Sr6SiGeO2 (space group Pmma) (+0.8% biaxial strain in the (001) plane) was studied in DFT (PBE) (remark: doubtful: the gap is so narrow that the bands may be inverted), where its electron effective mass equals 0.11 mₑ. HgZn3S4 (space group P3m1) (+1.5% biaxial strain in the (0001) plane, other dimensions held) was studied in DFT (PBE), where its directional harmonic mean hole mass ⟨1/m_h*⟩⁻¹ equals 0.378 mₑ, its E_strain equals 3.933 meV/atom and its mean in-plane stress (negative in compression) equals 2.020 GPa. MoSeS (space group C2/m) was studied in GFN1-xTB (tight binding) (remark: doubtful: it relaxed to a cell whose proportions differ from the given one's by over 8%), where its calculated electronic band gap equals 1.08 eV. When MoSeS (P3m1) is measured, the optical gap is 1.68 eV (film, 1 layer, photoluminescence). RuFe2Ni (space group P4/mmm) (+3% uniaxial strain along [001], other dimensions held) was studied in DFT (r2SCAN), where its DOS near E_F (about ±0.2 eV) equals 1.035 states/eV per atom, its avg. Fermi velocity v_F equals 2.392 10⁵ m/s, its spin polarization near the Fermi level equals -36.22 % and its maximum site-projected spin moment equals 3.145 Bohr magnetons. Within revPBE, a nanosheet of PtSnSe4 (+0.5% biaxial strain in its plane) is found to have an electron affinity of 4.47 eV. Within HSE06@PBE, SnPbCs2Br6 (space group Fm-3m) is found to have a calculated electronic band gap of 1.50 eV. Within DFT (PBE), Al4Cu2NiPt (space group Pmm2) (+6.75% shear strain between [001] and [010]) is found to have a DOS near E_F (about ±0.2 eV) of 0.260 states/eV per atom and an E_strain of 4.294 meV/atom. Within SCAN, WTeCrMoS12 (space group P4) (remark: doubtful: the smearing may have much effect on the result) is found to have a calculated electronic band gap of 0.21 eV. Within PET-OMat-S (machine-learned potential), ZrW3Si4 (space group Pmm2) (remark: doubtful: it relaxed to a cell whose proportions differ from the given one's by over 8%) is found to have a lowest ω_opt(Γ) (< 0 if imaginary) of 44.60 cm⁻¹. Within MACE-MPA-0 (machine-learned potential), SiO2 (space group Pna21) is found to have an average volume per atom of 15.7 Å³/atom. In the lab, SiO2 (P3121) shows a volume of 12.56 Å³/atom (diffraction). Within DFT (PBEsol), ZnCdS2 (space group P63mc) (-2% biaxial strain in the (10-10) plane) is found to have a directional harmonic mean hole mass ⟨1/m_h*⟩⁻¹ of 0.383 mₑ, an E_strain of 6.323 meV/atom and a mean in-plane stress (negative in compression) of -2.155 GPa. Zr2LaKO6 (space group Pmm2) was studied in DFT-LDA (remark: doubtful: it includes the strain energy of another functional's geometry), where its E_form equals -3.51 eV atom⁻¹. Within DFT (PBEsol), V3Ta2Si (space group P63/mmc) is found to have an average volume per atom of 14.4 Å³/atom. Within DFT (PBE), BAlAsSb (space group R3m) is found to have an E_form of 0.34 eV atom⁻¹. VNbTiN3 (space group Imm2) (+3% uniaxial strain along [100]) was studied in r2SCAN+rVV10, where its DOS near E_F (about ±0.2 eV) equals 0.386 states/eV per atom, its spin polarization near the Fermi level equals 12.26 % and its maximum site-projected spin moment equals 1.868 Bohr magnetons. Within AM05, NiPd (space group R-3m) is found to have a DOS near E_F (about ±0.2 eV) of 1.609 states/eV per atom, an avg. Fermi velocity v_F of 2.922 10⁵ m/s, a spin polarization near the Fermi level of -77.46 % and a maximum site-projected spin moment of 0.836 Bohr magnetons.